DFT results

Task: estimate the r2SCAN+rVV10 result for Ni2TiTcO6 (R-3).
Answer: ρ 5.93 g cm⁻³, signed distance to the hull of all other phases (positive above) 9 meV per atom and E_coh 5.86 eV/atom

Q: What does r2SCAN give for InP₃O₉ (indium metaphosphate) (Cc)?
A: The net magnetization is 0.0 μB/atom.

Task: estimate the the RPA on the volume (on PBEsol's orbitals) result for HgIn2Se4 (I-4).
Answer: V_RPA 28.28 Å³ per atom
In the lab, it shows a volume of 28.00 Å³/atom (diffraction).

Task: estimate the r2SCAN result for FeMoO₄Cl (P4/nmm).
Answer: formation energy per atom -1.8 eV/atom

Q: What does r2SCANh give for La₂O₃ (lanthanum oxide) (R3̄c)?
A: The formation energy per atom is -3.7 eV/atom.
In experiments on La2O3 (A-type, P-3m1), the formation enthalpy is -1794 kJ/mol.

Q: What does PBE give for Ta₆AlSn intermetallic (Pm3̄)?
A: The atomic volume is 18 Å³ per atom.

Q: What does r2SCANh give for AgZnBS₃ (C222₁)?
A: The formation energy per atom is -0.6 eV/atom.

Q: What does r2SCAN give for Sr₂NiO₂Cl₂ (I4/mmm)?
A: The atomic volume is 18 Å³ per atom.

Q: What does r2SCAN with spin-orbit coupling give for P-gold(I) bromide?
A: The r2SCAN spin splitting at the valence band maximum is 0.000 meV, the r2SCAN-calculated Rashba SOC parameter α of the VB edge is 0.00 eV Å, the CB-edge spin splitting Δ_c from r2SCAN is 0.000 meV, the r²SCAN conduction-band-edge Rashba constant is 0.00 eV Å and the valley splitting at the valence band maximum (r2SCAN) is 0.000 meV.

Q: What does r2SCAN+rVV10 give for (ClOF₃)₂(Cl₂) (P1̄)?
A: The computed direct gap E_g^dir is 2.56 eV.

Q: What does r2SCAN+rVV10 give for pentlandite-type Co₉Se₈?
A: The formation energy per atom is -0.2 eV/atom.
Experiment gives it a formation enthalpy of -617.6 kJ/mol (298.15 K, direct synthesis calorimetry).

Task: estimate the PBEsol result for Tl₆UO₁₂ (thallium uranium oxide) (R3̄).
Answer: net magnetization 0.0 μB/atom

Task: estimate the PBE result for Cs2Mn3Cl12 (P-4m2).
Answer: net magnetization 0.7 μB/atom

Task: estimate the r2SCAN result for Li₈IrO₆ (lithium iridium oxide) (R3̄).
Answer: first-step O₂ uptake by mass 14.0 % and first-step CO₂ uptake by mass 38.4 %

Task: estimate the PBE result for ZrVW intermetallic (Imma).
Answer: formation energy per atom -0.1 eV/atom

Q: What does r2SCAN give for BaBi2 (P21/m)?
A: The ρ is 7.99 g cm⁻³, the signed distance to the hull of all other phases (positive above) is -21 meV per atom, the E_coh is 3.00 eV/atom and the DOS(E_F) is 0.124 per eV per atom.

Task: estimate the HSE06 result for LuO(IO3) (P21).
Answer: atomic volume 14 Å³ per atom

Task: estimate the HSE06 result for Cu2Ni2MnF10 (P42/mnm).
Answer: formation energy per atom -2.3 eV/atom

Q: What does r2SCAN+rVV10 give for EuIBr (Pnma)?
A: The shear modulus is 17 GPa and the Young's modulus E is 43 GPa.

Q: What does r2SCAN give for KPaF₆ (potassium hexafluoroprotactinate(V)) (P3̄1c)?
A: The atomic volume is 20 Å³ per atom.

Q: What does r2SCAN give for W₂MoReB₄ (tungsten molybdenum rhenium boride) (Pmm2)?
A: The shear modulus is 180.3 GPa and the Young's modulus E is 461 GPa.

Task: estimate the r2SCANh result for Cu₂MgZrO₄ (copper magnesium zirconium oxide) (P2/m).
Answer: atomic volume 13 Å³ per atom

Task: estimate the PBE result for Ba₃V₂S₈ (barium vanadium sulfide) (R3̄m) (non-spin-polarized).
Answer: atomic volume 27 Å³ per atom

Q: What does r2SCAN+rVV10 give for RbReNCl5 (I4/mmm)?
A: The net magnetization is 0.0 μB/atom.

Task: estimate the LDA against the same mixture result for LiLaO2 (P21/c) (compare: mixture).
Answer: formation energy with respect to competing phases (LDA) -6 meV per atom

Q: What does PBE give for ReNF (I4/m)?
A: The formation energy per atom is -0.6 eV/atom.

Q: What does r2SCAN give for MoSi2-type Au₂Al(110) (I4/mmm)?
A: The work function φ is 4.8 eV.

Task: estimate the r2SCAN result for TlCdF₃ (thallium cadmium fluoride) (Amm2).
Answer: formation energy per atom -2.3 eV/atom

Q: What does PBEsol+DMFT at 600 K give for La₂Cr₂As₂O₃ (I4/mmm) (double counting: following, kelvin: 600)?
A: The proportion of states on the magnetic ions at that gap's poorer edge is 0.0 %.

Q: What does PBE give for AgCrS₂ (silver chromium disulfide) (R3̄m)?
A: The ρ is 4.77 g cm⁻³, the signed distance to the hull of all other phases (positive above) is -6 meV per atom and the E_coh is 3.71 eV/atom.

Task: estimate the r2SCAN+U result for Fe₅Sc₃O₁₂ (iron scandium oxide) (Ia3̄d).
Answer: formation energy per atom -2.4 eV/atom

Task: estimate the r2SCAN fit to orders result for Bi2Mn2Se5 (R-3m) (transition: Néel).
Answer: θ_CW (fit to energies of magnetic configurations) -1844 K